Simulation summary

| crystal | symmetry | system | functional | result | experimental value |
|---|---|---|---|---|---|
| In5GaN6 | P3m1 | -1.5% isotropic strain within the (0001) plane | PBEsol | a 3.427 angstrom; c-axis lattice parameter 17.14 angstrom; mass density 6.932 g/cm³; average nearest-neighbor distance ⟨dNN⟩ 2.087 angstrom; minimum first-shell distance around N 1.926 angstrom; longest N–neighbour distance in the first coordination sphere 2.174 angstrom | - |
| PrNi9Tl2 | R-3m | - | PBE | a 5.020 angstrom; c-axis lattice parameter 23.70 angstrom | - |
| Li2CdFeO3 | P4_2/mnm | - | PBE+U | a 9.602 angstrom; c-axis lattice parameter 3.797 angstrom | - |
| BTO | C222_1 | uniaxial strain ε = +1.5% along [001] | PBE | a 5.844 angstrom; lattice parameter b 9.978 angstrom; c-axis lattice parameter 14.35 angstrom; mass density 5.552 g/cm³; average nearest-neighbor distance ⟨dNN⟩ 2.083 angstrom; minimum first-shell distance around O 1.854 angstrom | unstrained BaTiO3 (perovskite, P4mm): density = 6 g/cm³ (approximate) |
| TlAuNAs | R3m | at 3 GPa | PBEsol | a 3.562 angstrom; c-axis lattice parameter 21.31 angstrom; mass density 10.44 g/cm³; average nearest-neighbor distance ⟨dNN⟩ 2.244 angstrom; mean first-shell distance at the As site 2.518 angstrom | - |
| In7AlN8 | Pm | - | r2SCAN | a 6.058 angstrom; lattice parameter b 3.487 angstrom; c-axis lattice parameter 11.30 angstrom; mass density 6.559 g/cm³; average nearest-neighbor distance ⟨dNN⟩ 2.088 angstrom; cell angle beta (conventional cell) 90.04 degrees | - |
| Cr5In3Ge | P-3c1 | - | PBE | a 8.188 angstrom; c-axis lattice parameter 5.341 angstrom | - |
| Li8PtO6 | R-3 | at 5 GPa | PBEsol | a 5.334 angstrom; c-axis lattice parameter 14.68 angstrom; mass density 4.773 g/cm³; average nearest-neighbor distance ⟨dNN⟩ 1.883 angstrom; minimum first-shell distance around O 1.837 angstrom; longest O–neighbour distance in the first coordination sphere 2.280 angstrom | Li8PtO6 (R-3) at ambient pressure: a = 5.415, c = 15.014 Å (X-ray diffraction) |
| Ir5Ni3Ge4 | Pmm2 | P = 2 GPa | PBEsol | a 3.971 angstrom; lattice parameter b 5.306 angstrom; c-axis lattice parameter 7.585 angstrom; mass density 14.83 g/cm³; average nearest-neighbor distance ⟨dNN⟩ 2.444 angstrom; minimum first-shell distance around Ni 2.313 angstrom | - |
| Cu5NiSn2 | Pmm2 | uniaxial strain ε = +2.4% along [001] | r2SCAN | a 4.258 angstrom; lattice parameter b 5.302 angstrom; c-axis lattice parameter 4.915 angstrom; mass density 9.186 g/cm³; average nearest-neighbor distance ⟨dNN⟩ 2.595 angstrom; minimum first-shell distance around Cu 2.559 angstrom | - |
| Sr2HfTiO6 | I4/m | - | PBEsol | a 5.598 angstrom; c-axis lattice parameter 8.046 angstrom; mass density 6.555 g/cm³; average nearest-neighbor distance ⟨dNN⟩ 2.096 angstrom | - |
| HfSeTe | - | isolated sheet | r2SCAN | a 3.885 angstrom; average nearest-neighbor distance ⟨dNN⟩ 2.743 angstrom; vertical height h between the lowest and highest atoms 3.269 angstrom | - |
| ScMn2Co5B2 | P4/mbm | - | PBE | a 8.598 angstrom; c-axis lattice parameter 2.936 angstrom | - |
| NdAlGe | I41md | -1.2% biaxial strain in the (001) plane | LDA | a 4.113 angstrom; c-axis lattice parameter 14.73 angstrom; mass density 6.500 g/cm³; average nearest-neighbor distance ⟨dNN⟩ 2.656 angstrom; minimum first-shell distance around Nd 3.144 angstrom; longest Nd–neighbour distance in the first coordination sphere 3.229 angstrom | unstrained NdAlGe (LaPtSi-type tetragonal, I41md): a = 4.236, c = 14.657 Å (300 K, powder XRD) |
| Ni3Cu4 | C2/m | - | PBEsol | a 8.252 angstrom; lattice parameter b 2.488 angstrom; c-axis lattice parameter 7.488 angstrom; mass density 9.341 g/cm³; average nearest-neighbor distance ⟨dNN⟩ 2.463 angstrom; cell angle beta (conventional cell) 95.73 degrees | - |
| SnSi2 | P3m1 | -2.4% isotropic strain within the (0001) plane | PBE | a 4.001 angstrom; c-axis lattice parameter 20.89 angstrom; mass density 4.012 g/cm³; average nearest-neighbor distance ⟨dNN⟩ 2.458 angstrom; minimum first-shell distance around Si 2.369 angstrom; longest Si–neighbour distance in the first coordination sphere 2.626 angstrom | - |
| Ti2HfCN2 | Immm | P = 4 GPa | PBE | a 3.081 angstrom; lattice parameter b 4.410 angstrom; c-axis lattice parameter 9.218 angstrom; mass density 8.333 g/cm³; average nearest-neighbor distance ⟨dNN⟩ 2.168 angstrom; minimum first-shell distance around Ti 2.154 angstrom | - |
| AlB3N4 | C2/m | -1% isotropic strain within the (001) plane | rVV10 | a 9.044 angstrom; lattice parameter b 5.217 angstrom; average nearest-neighbor distance ⟨dNN⟩ 1.497 angstrom; minimum first-shell distance around N 1.439 angstrom; longest N–neighbour distance in the first coordination sphere 1.541 angstrom | - |
| Zr3TiN4 | R-3m | - | PBE | a 3.197 angstrom; c-axis lattice parameter 31.19 angstrom; mass density 6.813 g/cm³; average nearest-neighbor distance ⟨dNN⟩ 2.246 angstrom; minimum first-shell distance around Zr 2.273 angstrom; longest Zr–neighbour distance in the first coordination sphere 2.286 angstrom | - |
| ferroelectric LiTaO3 | R3c | +2.4% biaxial strain in the (0001) plane | PBE | a 5.318 angstrom; c-axis lattice parameter 13.74 angstrom; mass density 6.982 g/cm³; average nearest-neighbor distance ⟨dNN⟩ 1.978 angstrom; minimum first-shell distance around Li 2.151 angstrom; longest Li–neighbour distance in the first coordination sphere 2.329 angstrom | unstrained LiTaO3 (3m, R3c): density = 7.45 g/cm³ (single crystal); unstrained LiTaO3 (rhombohedral R3c): a = 5.154, c = 13.784 Å |
| WNb3S8 | P-6m2 | -1% isotropic strain within the (0001) plane | PBE+D3(BJ) | a 3.230 angstrom; c-axis lattice parameter 23.97 angstrom; mass density 5.513 g/cm³; average nearest-neighbor distance ⟨dNN⟩ 2.443 angstrom; minimum first-shell distance around S 2.422 angstrom; longest S–neighbour distance in the first coordination sphere 2.452 angstrom | - |
| Pb2ZrSnO6 | Amm2 | -1.5% isotropic strain within the (100) plane | PBEsol | a 4.171 angstrom; lattice parameter b 8.086 angstrom; c-axis lattice parameter 8.179 angstrom; mass density 8.672 g/cm³; average nearest-neighbor distance ⟨dNN⟩ 2.125 angstrom; minimum first-shell distance around O 1.985 angstrom | - |
| Mg2AsTe2 | P63/mmc | at 6 GPa | PBEsol | a 3.799 angstrom; c-axis lattice parameter 17.80 angstrom; mass density 5.653 g/cm³; average nearest-neighbor distance ⟨dNN⟩ 2.739 angstrom; minimum first-shell distance around As 2.647 angstrom; longest As–neighbour distance in the first coordination sphere 2.647 angstrom | - |
| HfZr2TiSe8 | R3m | P = 2 GPa | PBEsol | a 4.881 angstrom; c-axis lattice parameter 35.16 angstrom; mass density 7.146 g/cm³; average nearest-neighbor distance ⟨dNN⟩ 2.621 angstrom; minimum first-shell distance around Se 2.507 angstrom; longest Se–neighbour distance in the first coordination sphere 2.899 angstrom | - |